First-principles data

compound & space group & system & method & remark & result & measured \\
\hline
SnIn$_2$Cu$_4$Ca & R$\bar{3}$m & - & PBEsol & - & volume per atom 18.9 Å3/atom & - \\
C$_6$H$_9$FO$_4$ & P2$_1$2$_1$2$_1$ & - & r²SCAN+D3(BJ) & - & volume per atom 8.6 Å3/atom & volume = 8.98 Å³/atom (150 K, diffraction) \\
Bi$_2$ScSb & Cmc2$_1$ & - & SCAN & doubtful: it includes the strain energy of another functional's geometry & ΔH$_f$ -0.33 eV/atom & - \\
epsilon-trinickel nitride & - & +0.5% axial strain in the [1$\bar{1}$00] direction & PBEsol+DMFT & - & largest screened d-shell local moment in the paramagnetic phase 0.097 Bohr magnetons; largest instantaneous d-electron local moment 1.072 Bohr magnetons; ratio of the quasiparticle effective mass to the band mass 1.541 & - \\
ScTi2AsO6 & R3 & - & MS0 & - & average DOS within approximately ±0.2 eV of the Fermi level 0.310 states/eV per atom; spin polarization near the Fermi level 99.90 %; highest spin moment of any atom 1.117 Bohr magnetons & - \\
Cd$_6$S$_5$Se & C222 & - & HSE06 & - & calculated band gap E$_g$ 1.97 eV & - \\
In4Se5S3 & Cm & Cm order with 40% unlike pairs & r²SCAN+D3(BJ) & - & calculated band gap E$_g$ 0.58 eV & - \\
ordered In$_{0.5}$Al$_{0.5}$S & C2/c & - & SevenNet-l3i5 (machine-learned potential) & doubtful: it relaxed to a cell whose proportions differ from the given one's by over 8% & bulk modulus B$_0$ 12 GPa & - \\
ordered BaGa$_{0.5}$Al$_{0.5}$ & R3m & - & TM & doubtful: it includes the strain energy of another functional's geometry & ΔH$_f$ -0.29 eV/atom & - \\
tritin tetraoxide (Sn$_3$O$_4$) & Pbam & - & r²SCANh & - & calculated band gap E$_g$ 1.77 eV & Sn3O4 (phase not stated): optical gap = 2.73 eV (microwave-hydrothermal flower-like microspheres) \\
Bi$_4$Ag$_2$Ba$_3$ & C2/m & - & r2SCAN & - & average DOS within approximately ±0.2 eV of the Fermi level 0.183 states/eV per atom; isotropic shear modulus μ (Hill approximation) 13.91 GPa; Young's modulus E in the Hill approximation 36.65 GPa; polycrystalline Poisson's ratio ν (Hill average) 0.318; v$_L$ (polycrystal) 2.631 km/s; aggregate shear-wave velocity V$_S$ 1.361 km/s & - \\
InKCs$_2$F$_6$ & Fm$\bar{3}$m & fixed Cs$_2$KNiF$_6$ cell & r2SCAN & - & polycrystalline Poisson's ratio ν (Hill average) 0.340; v$_L$ (polycrystal) 4.586 km/s; aggregate shear-wave velocity V$_S$ 2.260 km/s; θ$_D$ from the mean sound velocity 290.0 K & - \\
Al$_4$SiO$_8$ & C2/m & under biaxial strain of -3.6% in the (001) plane, other dimensions fixed & r2SCAN & - & CBM effective mass 0.44 m0 & - \\
alpha-titanium aluminium carbide 312 & - & strained +4.5% in shear between [1$\bar{1}$00] and [0001] & r²SCAN+D3(BJ) & - & calculated band gap E$_g$ 0.00 eV & unstrained Ti3AlC2 (MAX phase, P63/mmc): band gap = 0 eV (a metal, no gap) \\
SnCoPtMn & F$\bar{4}$3m & - & MACE-MPA-0 (machine-learned potential) & - & ΔH$_f$ -0.22 eV/atom & - \\
Ga$_7$P$_6$Sb & R3m & - & PET-OMat-S (machine-learned potential) & - & volume per atom 22.0 Å3/atom & - \\
SmNaTl$_2$Cl$_6$ & Fm$\bar{3}$m & - & PBEsol+SOC & - & magnetization M 0.50 Bohr magnetons per atom & - \\
Cu$_4$ScAs$_2$ & P4$_2$/mnm & - & LDA & doubtful: it includes the strain energy of another functional's geometry & ΔH$_f$ -0.35 eV/atom & - \\
ordered GeSe$_{0.5}$Te$_{0.5}$ & - & free-standing 2D crystal & PBEsol & - & a 4.049 Å; cell length b 4.185 Å; ⟨d$_{NN}$⟩ 2.597 Å; z$_{max}$ − z$_{min}$ of the atomic positions 2.846 Å; shortest Se–neighbor distance in the first coordination shell 2.494 Å; distance from Se to its farthest first-shell neighbor 2.683 Å & - \\
TaIr & Cmcm & - & PBEsol & - & ΔH$_f$ -0.56 eV/atom & - \\
cadmium(II) selenide (CdSe) & Fm$\bar{3}$m & +1.5% strain along [001], no Poisson relaxation & OFR2 & - & average DOS within approximately ±0.2 eV of the Fermi level 0.261 states/eV per atom; ⟨v$_F$⟩ 3.521 10⁵ m/s; strain-induced change in total energy 1.307 meV per atom; uniaxial tensile stress (negative in compression) 1.730 GPa & - \\
Li8SnSiO8 & Amm2 & - & RS-DDH & - & calculated band gap E$_g$ 6.74 eV & - \\
LiCaGe & P6$_3$/mmc & - & PBEsol & - & isotropic shear modulus μ (Hill approximation) 33.13 GPa; Young's modulus E in the Hill approximation 78.46 GPa; second-order elastic constant C$_{11}$ 104.1 GPa; second-order elastic constant C$_{12}$ 19.41 GPa; second-order elastic constant C$_{13}$ 18.39 GPa; second-order elastic constant C$_{33}$ 62.26 GPa & - \\
indium sesquitelluride (In$_2$Te$_3$) & Cmc2$_1$ & +0.5% (001) biaxial strain & HSE06+D3 & - & volume per atom 34.4 Å3/atom & unstrained In2Te3 (F-43m): volume = 35.18 Å³/atom (diffraction) \\